crystal & space group & system & method & average volume per atom [Å^3/atom] & measured \\
\hline
Ni$_{2}$HgGe & Fm$\bar{3}$m & - & r2SCAN & 14.0 & - \\
Cs$_{5}$LiSe$_{3}$ & P$\bar{6}$2m & under 2 GPa pressure & LDA & 33.9 & - \\
HfMo2N3 & C2/m & C2/m order with 50% unlike pairs & PET-MAD-S 1.6 (machine-learned potential) & 10.8 & - \\
Zn3S2Se & P3m1 & - & r2SCAN & 20.6 & - \\
SiSn & R3m & - & PBE & 28.2 & - \\
ordered Sn$_{0.3}$Si$_{0.7}$ & I$\bar{4}$m2 & uniaxial [001] strain of -0.75% & PBEsol & 23.7 & - \\
BaPbHfZrO$_{6}$ & Pmmm & uniaxial [010] strain of +2% & MACE-MPA-0+D3(BJ) (machine-learned potential) & 14.8 & - \\
ordered Zr$_{0.25}$Ti$_{0.75}$O$_{2}$ & Immm & biaxially strained by +1% in the (001) plane & rigid-ion Morse (force field) & 11.3 & - \\
ordered Sn$_{0.5}$Si$_{0.5}$O$_{2}$ & P$\bar{4}$2$_{1}$m & - & SevenNet-l3i5 (machine-learned potential) & 10.2 & - \\
MnP-type WP & Pnma & at 6 GPa & PET-MAD-S 1.6 (machine-learned potential) & 14.1 & WP (Pnma) at ambient pressure: volume 14.39 Å³/atom (diffraction) \\
Hf$_{3}$SiCN$_{3}$ & P4mm & - & PBE & 11.6 & - \\
CoAg$_{3}$ & Pmm2 & - & EAM (force field) & 15.7 & - \\
ordered InSb$_{0.5}$As$_{0.5}$ & P$\bar{4}$m2 & - & PBEsol & 31.3 & - \\
Ni$_{3}$Cu$_{2}$Al$_{5}$ & P4/mmm & - & PBE & 12.6 & - \\
cubic lead(II) titanate & - & relaxed from Pm-3m & PBEsol & 12.0 & PbTiO3 (P4mm): volume 12.63 Å³/atom (diffraction) \\
calcium carbodiimide & R$\bar{3}$m & - & PBEsol & 14.3 & volume 14.54 Å³/atom (diffraction) \\